hexagonal RuZrSi in P-62m (at 3 GPa) was studied in DFT (PBEsol), where its a equals 6.617 Å, its cell length c equals 3.648 Å, its crystallographic density Dx equals 7.935 g/cm³ and its average nearest-neighbor distance equals 2.551 Å. Measurements on RuZrSi (P-62m) at ambient pressure find a = 6.684, c = 3.672 Å.
w-indium mononitride (+2.4% biaxial strain in the (0001) plane, other dimensions held) was studied in GFN1-xTB (tight binding), where its strain energy Es equals 10.35 meV/atom and its average in-plane stress (σxx + σyy)/2 (tensile > 0) equals 3.755 GPa.
Within RPBE, hexagonal zinc telluride in P63mc (started as P63mc (form 2)) (remark: doubtful: it includes the strain energy of another functional's geometry) is found to have a total energy with respect to the P63mc structure (form 1) of 0.12 meV/atom.
Within DFT (PBEsol), orthorhombic InGaAsBi in Pmm2 is found to have a lowest q = 0 optical phonon frequency ν_opt (minus sign if imaginary) of 29.11 cm⁻¹.
rhombohedral InGa4N5 in R-3m (-1% biaxial strain in the (0001) plane) was studied in HSEsol, where its computed direct gap Eg,dir equals 2.236 eV. In experiments on InGa4N5 (alloy, P63mc), the band gap is 2.58 eV (film, 51 nm, band-edge photoluminescence peak).
Fe2PCl in P4mm (-2% uniaxial strain along [110]) was studied in rev-vdW-DF2, where its volume per atom equals 16.5 Å^3/atom.
A15 V3As in Pm-3n (+1.5% biaxial strain in the (110) plane, other dimensions held) was studied in r2SCAN meta-GGA (remark: without LO-TO splitting), where its highest optical phonon frequency at Γ equals 304 cm⁻¹.
rock-salt stannous selenide in Fm-3m (+0.8% biaxial strain in the (001) plane) was studied in SevenNet-l3i5 (machine-learned potential), where its strain energy Es equals 1.312 meV/atom and its average in-plane stress (σxx + σyy)/2 (tensile > 0) equals 0.927 GPa.
Within r2SCAN meta-GGA, rock-salt TiN in Fm-3m (-3% uniaxial strain along [001]) (remark: without LO-TO splitting) is found to have a highest optical phonon frequency at Γ of 614 cm⁻¹.
Within PET-MAD-S 1.6 (machine-learned potential), cubic perovskite barium metatitanate (+0.5% uniaxial strain along [110]) is found to have a strain energy Es of 0.287 meV/atom and a uniaxial tensile stress (negative in compression) of 1.429 GPa.
beta-trigermanium tetranitride (+1.2% uniaxial strain along [1-100]) was studied in DFT (PBEsol), where its volume per atom equals 12.4 Å^3/atom.
Within DFT (PBEsol), monoclinic Cd4SSeTe2 in Pm (+1.5% biaxial strain in the (001) plane) is found to have a volume per atom of 30.5 Å^3/atom.
Within r2SCAN meta-GGA, CuAlSSe in R3m (-2.25% biaxial strain in the (11-20) plane) (remark: without LO-TO splitting) is found to have a highest optical phonon frequency at Γ of 543 cm⁻¹.
Within TPSS, orthorhombic TaHfSi in Pnma (remark: doubtful: it includes the strain energy of another functional's geometry) is found to have a ΔEf of -0.73 eV per atom.
zinc-blende cadmium(II) telluride was studied in GW (G0W0 from LDA), where its computed direct gap Eg,dir equals 1.147 eV. As measured, it has a band gap of 1.5 eV (bulk).
Within DFT (PBE), rhombohedral neodymium aluminum oxide (on the lattice of LaAlO3) is found to have a maximum site-projected spin moment of 2.833 Bohr magnetons.